Computed values

Formula & Symmetry & Case & Method & Result & measured \\
\hline
sphalerite zinc(II) selenide & - & - & AM05 & average volume per atom 23 Å³/atom & volume = 22.55 Å³/atom (diffraction) \\
half-Heusler titanium nickel tin & F-43m & - & HSE06+D3 & theoretical electronic band gap 0.6 eV & - \\
antifluorite rubidium sulphide & - & - & r²SCAN+D4 & heat of formation -1.2 eV per atom & formation enthalpy = -354 kJ/mol, or -1.22 eV/atom (cubic, 298 K) \\
D88 pentatitanium trisilicide & - & - & PBE0 & net magnetization 0.0 μB/atom & - \\
α-Sn & Fd-3m & - & r²SCAN & a-axis lattice constant 6.566 Å & a = 6.46 Å (α) \\
cesium copper sulfide (CsCuS₆) & P-1 & cell and ions relaxed in r2SCAN+rVV10 & mBJ & theoretical electronic band gap 1.3 eV & band gap = 2.2 eV \\
L21 GeRu₂V & - & - & revPBE & a-axis lattice constant 6.051 Å & - \\
palladium thiophosphate & P-3m1 & cell and ions relaxed in r2SCAN+rVV10 & G0W0@r²SCAN, plus r²SCAN's shift by spin-orbit coupling & theoretical direct band gap 2.72 eV & - \\
Ba(IO₃)₂·H₂O & C2/c & - & revTPSS & heat of formation -1.0 eV per atom & formation enthalpy = -1337 kJ/mol for Ba(IO3)2(H2O) (monoclinic, 298 K) \\
trigonal tellurium & P3₁21 & - & r²SCAN0 & a-axis lattice constant 4.826 Å; c 5.733 Å & a = 4.457, c = 5.927 Å (A8 (Se type), hexagonal, 298 K) \\
alpha-bismuth trioxide & P2₁/c & - & revTPSS & longitudinal sound speed 3.33 km s⁻¹; transverse sound velocity 1.81 km s⁻¹; Debye characteristic temperature 233 K & Debye temperature = 316 K (α) \\
barium samarium indium telluride (Ba₂SmInTe₅) & Cmc2₁ & - & rev-vdW-DF2 & a-axis lattice constant 4.573 Å; unit cell dimension b 20.262 Å; c 14.113 Å & a = 4.535, b = 20.151, c = 14.086 Å (153 K, diffraction, on the paper's own axes) \\
BiO₁₂P₃Pb₃ & Cc & - & vdW-DF-cx & a-axis lattice constant 10.380 Å; unit cell dimension b 14.643 Å; c 8.981 Å; interaxial angle β 125.19 ° & - \\
sulvanite copper niobium sulfide & - & - & HSE06 & theoretical electronic band gap 2.7 eV & - \\
L21 Co₂GeMn & - & - & vdW-DF3-opt2 & heat of formation -0.2 eV per atom & formation enthalpy = -127 kJ/mol (give or take 0.031, at 298 K, by direct synthesis calorimetry) \\
dicobalt boride & I4/mcm & - & BLYP & average volume per atom 9 Å³/atom & volume = 8.85 Å³/atom (diffraction) \\